Calculated properties

Q: What does PBE give for zinc-blende GaAs (biaxially strained by +1.5% in the (001) plane)?
A: The volume per atom is 24.1 Å³/atom.
Measurements on unstrained GaAs (F-43m) find a volume of 22.59 Å³/atom (diffraction).

Task: estimate the PBEsol result for SiWO4 (Cmmm, No. 65).
Answer: volume per atom 9.4 Å³/atom

Q: What does rigid-ion Morse (force field) give for GeSiO4 (C2, No. 5) (at a pressure of 4 GPa)?
A: The volume per atom is 14.4 Å³/atom.

Q: What does PBE give for GeSnO4 (Cmmm, No. 65)?
A: The volume per atom is 11.4 Å³/atom.

Q: What does SevenNet-0 (machine-learned potential) give for CdTiO2S (P4/mmm, No. 123)?
A: The volume per atom is 14.7 Å³/atom.

Task: estimate the rigid-ion Morse (force field) result for theta-Al2O3 (+4.5% strain applied along the [010] axis).
Answer: volume per atom 9.1 Å³/atom
When unstrained Al2O3 (C2/m) is measured, the volume is 9.37 Å³/atom (diffraction).

Task: estimate the PET-OMAD-S (machine-learned potential) result for TaW2CuAl7 (Cm, No. 8).
Answer: volume per atom 14.8 Å³/atom

Task: estimate the PET-OMat-S (machine-learned potential) result for metacinnabar (HgS).
Answer: volume per atom 27.0 Å³/atom
In the lab, it shows a volume of 25.05 Å³/atom (diffraction).

Q: What does PET-MAD-S 1.6 (machine-learned potential) give for Hf4WC5 (R-3m, No. 166) (+1.6% strain applied along the [0001] axis)?
A: The volume per atom is 12.1 Å³/atom.

Q: What does SevenNet-0 (machine-learned potential) give for KFeZr2O6 (Amm2, No. 38) (remark: not the ground state)?
A: The volume per atom is 14.7 Å³/atom.

Q: What does PBEsol give for Cu2FeSiTe4 (Fmm2, No. 42)?
A: The volume per atom is 25.3 Å³/atom.

Task: estimate the PET-OMat-S (machine-learned potential) result for Cu2OSe (P-4m2) (+1.6% biaxial strain in the (001) plane).
Answer: volume per atom 15.7 Å³/atom

Task: estimate the RPBE+D3 result for InBSb2 (R3m, No. 160).
Answer: volume per atom 26.6 Å³/atom

Task: estimate the PBEsol result for wurtzite InAs (P63mc).
Answer: volume per atom 28.3 Å³/atom
In experiments on InAs (F-43m), the volume is 27.79 Å³/atom (diffraction).

Task: estimate the PBE result for Ca2SbTaO6 (I4/m, No. 87) (at a pressure of 6 GPa).
Answer: volume per atom 13.4 Å³/atom

Task: estimate the r2SCAN result for CdCu2 (I4/mmm, No. 139).
Answer: volume per atom 14.3 Å³/atom

Q: What does PBEsol give for AlBNP (Cm, No. 8)?
A: The volume per atom is 11.8 Å³/atom.

Q: What does PET-OMat-S (machine-learned potential) give for WN (P63mc, No. 186) (-1% strain applied along the [0001] axis)?
A: The volume per atom is 10.2 Å³/atom.
In experiments on unstrained WN (P-6m2), the volume is 10.23 Å³/atom (diffraction).

Q: What does EAM (force field) give for W2Ni (Fm-3m, No. 225)?
A: The volume per atom is 16.9 Å³/atom.

Task: estimate the PBEsol result for LaGe2 (P-3m1).
Answer: volume per atom 23.2 Å³/atom

Task: estimate the r2SCAN result for TiNbRu2 (P4/mmm, No. 123) (-0.75% strain applied along the [110] axis).
Answer: volume per atom 15.0 Å³/atom

Task: estimate the PBEsol result for InAlO3 (R3m, No. 160).
Answer: volume per atom 11.3 Å³/atom

Q: What does PET-MAD-S 1.6 (machine-learned potential) give for Ga2PSb (R3m)?
A: The volume per atom is 24.4 Å³/atom.

Task: estimate the rev-vdW-DF2 result for GeBi2STe3 (R3m, No. 160).
Answer: volume per atom 30.3 Å³/atom

Q: What does PBEsol give for Ce (Fm-3m, No. 225) (C2/m starting geometry)?
A: The volume per atom is 24.1 Å³/atom.
Experiment gives Ce (P63/mmc) a volume of 34.38 Å³/atom (diffraction).

Q: What does MACE-MPA-0 (machine-learned potential) give for Fe3Pd (Cmmm, No. 65) (at a pressure of 3 GPa)?
A: The volume per atom is 12.9 Å³/atom.
Experimentally, Fe3Pd (Pm-3m) at ambient pressure has a volume of 13.91 Å³/atom (diffraction).

Q: What does MACE-MPA-0 (machine-learned potential) give for FeCoGa2 (P4/mmm, No. 123) (-1.2% strain applied along the [110] axis)?
A: The volume per atom is 12.1 Å³/atom.

Q: What does LDA give for Pb2HfZrO6 (P4/mmm, No. 123)?
A: The volume per atom is 13.7 Å³/atom.

Q: What does PBE give for Zr4AlC3 (P63/mmc, No. 194)?
A: The volume per atom is 15.3 Å³/atom.

Q: What does r2SCAN give for In2AlAs2Sb (P3m1, No. 156) (at a pressure of 3 GPa)?
A: The volume per atom is 27.4 Å³/atom.

Task: estimate the PBE result for SnO2 (P3221, No. 154).
Answer: volume per atom 18.3 Å³/atom
In the lab, SnO2 (P42/mnm) shows a volume of 11.92 Å³/atom (diffraction).

Q: What does PET-OMAD-S (machine-learned potential) give for SnMgTe2 (R-3m, No. 166) (at a pressure of 3 GPa)?
A: The volume per atom is 26.8 Å³/atom.